Simulation summary

| compound | symmetry | case | functional | remark | result | measured |
|---|---|---|---|---|---|---|
| C$_{22}$H$_{12}$N$_{2}$O$_{2}$S | #2 | at 4 GPa | r²SCAN+D3(BJ) | doubtful: the cell isn't fully relaxed | lowest zone-center optical phonon frequency (negative if imaginary) 54.97 cm-1 | - |
| SrMoS$_{4}$ | #141 | +3% biaxial strain in the (001) plane | r2SCAN | - | hole eff. mass (directional harmonic avg.) 2.029 m0; energy relative to the unstrained structure 6.778 meV per atom; direction-averaged in-plane stress σ$_{ip}$ (positive for tension) 1.227 GPa | - |
| TaPt$_{2}$Se$_{4}$Te$_{2}$ | #8 | - | rev-vdW-DF2 | - | formation enthalpy -0.42 eV per atom | - |
| Fe$_{5}$Sn | #65 | - | PET-OMat-S (machine-learned potential) | - | VRH shear modulus G 61.26 GPa; VRH-averaged elastic modulus E 156.7 GPa; Poisson's ratio (Hill) 0.279; longitudinal wave velocity of the polycrystalline aggregate 4.875 km/s; S-wave velocity of the polycrystalline material 2.700 km/s; Debye temperature from elastic constants 379.8 K | - |
| BaSrCeFeO$_{6}$ | #216 | - | PBEsol+SOC | - | electronic density of states near the Fermi level (within about 0.2 eV) 0.479 states/eV per atom; maximum atom-resolved spin moment 1.741 Bohr magnetons; max. abs. orbital moment on a single atom 0.077 Bohr magnetons | - |
| La3Cu2Zn4 | C2/m | +1.2% shear strain between [100] and [010] | PBEsol | - | electronic density of states near the Fermi level (within about 0.2 eV) 0.765 states/eV per atom; energy relative to the unstrained structure 0.252 meV per atom; shear stress 0.319 GPa | - |
| C4H3BrN2 | P21/c | - | PET-MAD-S 1.6+D3(BJ) (machine-learned potential) | - | volume 12.1 Å³ per atom | volume 12.61 Å³/atom (193 K, diffraction) |
| MgPb2Zn3Te6 | Pmm2 | - | PBEsol | - | formation enthalpy -0.32 eV per atom | - |